Calculated properties

At the HSE06 level, tetragonal W3GeSi2 (space group P4/mmm) shows a density of states within about 0.2 eV of the Fermi level of 0.763 states/eV per atom.
According to PBEsol+DMFT, A15 Ti3Pd has a largest lasting moment of a d shell in the paramagnet of 0.250 μB, a largest instantaneous moment of a d shell of 1.669 μB and a mass enhancement of the quasiparticles of 1.241.
According to r2SCAN, orthorhombic Ca2CdBi2 (space group Cmc2_1) has a theoretical smallest direct gap of 0.428 eV.
At the HSE06+BSE level, orthorhombic MgZnHfO4 (space group Imma) shows a refractive index at 589 nm with excitons of 1.971.
According to PBEsol+DMFT, orthorhombic TaMoCN (space group Pmm2) has a largest lasting moment of a d shell in the paramagnet of 0.000 μB, a largest instantaneous moment of a d shell of 1.684 μB and a mass enhancement of the quasiparticles of 1.043.
At the PET-OMat-S (machine-learned potential) level, tetragonal TaV2Mo5 (space group I4/mmm) shows an energy of formation of -0.09 eV/atom.
According to WC, tetragonal CsInTe2 (space group I-4m2) has a theoretical smallest direct gap of 0.590 eV.
At the PBEsol level, tetragonal Ni4Mg2In5Sn (space group P-42m) shows a volume of 19.0 Å³/atom.
At the r2SCAN+SOC level, tetragonal CaCuPtSi2 (space group I-4m2) (+2.4% biaxial strain in the (001) plane) shows a theoretical band gap of 0.00 eV.
According to r2SCAN, orthorhombic NbVAl (space group Imma) has a density of states within about 0.4 eV of the Fermi level of 0.828 states/eV per atom and a highest zone-centre vibration of the computed cell of 512.1 cm⁻¹.
According to HSE06, monoclinic ordered Nb0.4Ta0.6 (space group C2/m) has a density of states within about 0.2 eV of the Fermi level of 1.100 states/eV per atom.
According to PET-OMat-S (machine-learned potential), rhombohedral CsYTe2 (space group R3m) has a lowest optical phonon at the zone centre (negative if imaginary) of 48.36 cm⁻¹.
At the PET-OMAD-S (machine-learned potential) level, MgTi2C (space group R-3m) shows a bulk modulus of 91 GPa.
At the r2SCAN level, trigonal V2Ta (space group P-3m1) (on the lattice of V2W) shows a phonon-limited resistivity at 300 K of 37.1 μΩ cm.
According to revPBE0, tetragonal ordered CdS0.6Te0.4 (space group I-4m2) (-1.5% uniaxial strain along [001]) has a theoretical band gap of 2.13 eV. As measured, CdS0.6Te0.4 (alloy) has an optical gap of 1.54 eV (film, direct allowed transition, Tauc plot).
According to HSE06, Ba3S2Se (space group P-3m1) has an energy of formation of -2.30 eV/atom.
According to LDA, trigonal RbKAg2Se2 (space group P-3m1) has an energy of formation of -0.71 eV/atom.
According to PBEsol, rhombohedral SrMg2Zn2Ga2 (space group R-3m) has a lowest optical phonon at the zone centre (negative if imaginary) of 70.59 cm⁻¹, a resistivity from phonons at 300 K (in the basal plane) of 12.47 μΩ cm, a resistivity from phonons at 300 K (along c) of 39.03 μΩ cm, an electron-phonon coupling constant λ of 0.299 and an electrons' mean free path at 300 K of 12.71 nm.
According to rMS-RPBEl, cubic TaSi (space group P2_13) has a volume of 15.7 Å³/atom.
According to LDA, orthorhombic CaRh2C2 (space group Fddd) has a density of states within about 0.2 eV of the Fermi level of 0.456 states/eV per atom.
According to r2SCAN, In5AlSb6 (space group P3m1) has a volume of 34.2 Å³/atom.
At the LDA level, cubic Hf3Bi (space group Pm-3n) shows an energy of formation of -0.10 eV/atom.
According to r2SCAN+rVV10, NbWSe4 (space group Cm) has an energy of formation of -0.69 eV/atom.
At the OFR2 level, orthorhombic BeCdSe2 (space group Pna2_1) (remark: doubtful: it includes the strain energy of another functional's geometry) shows an energy of formation of -0.75 eV/atom.
According to MACE-MPA-0 (machine-learned potential), rhombohedral LiAgTa2Se6 (space group R3) has a volume of 22.9 Å³/atom.
According to r2SCAN, monoclinic Zn3CdSeS2Te (space group Cm) has an energy of formation of -0.79 eV/atom.
At the PBEsol level, NaZnTeH (space group R-3m) shows an elastic constant C33 of 33.49 GPa, an elastic constant C44 of 14.93 GPa, a Poisson's ratio (Hill average) of 0.253, a longitudinal speed of sound in a polycrystal of 3.432 km/s, a transverse speed of sound in a polycrystal of 1.974 km/s and an elastic Debye temperature of 235.9 K.
According to rVV10, triclinic Pt2S2ClF3 (space group P1) has a shear modulus (Hill average) of 10.22 GPa, a Young's modulus (Hill average) of 26.78 GPa and a Poisson's ratio (Hill average) of 0.310.
According to MS1, Sc2MoZn (space group P4/mmm) (remark: doubtful: it includes the strain energy of another functional's geometry) has an energy of formation of -0.01 eV/atom.
At the PBEsol level, rhombohedral Al4NP2As (space group R3m) (on the lattice of Ga4NP2As) (remark: without LO-TO splitting) shows a top optical phonon of 675 cm-1.
At the HSE06 level, monoclinic LaScO3 (space group P2_1/m) shows a theoretical band gap of 5.34 eV. Measurements on LaScO3 (Pnma) find a band gap of 6.0 eV (onset of optical conductivity).
According to r2SCAN, rhombohedral Cs4BeAs2 (space group R-3m) has a theoretical smallest direct gap of 1.505 eV.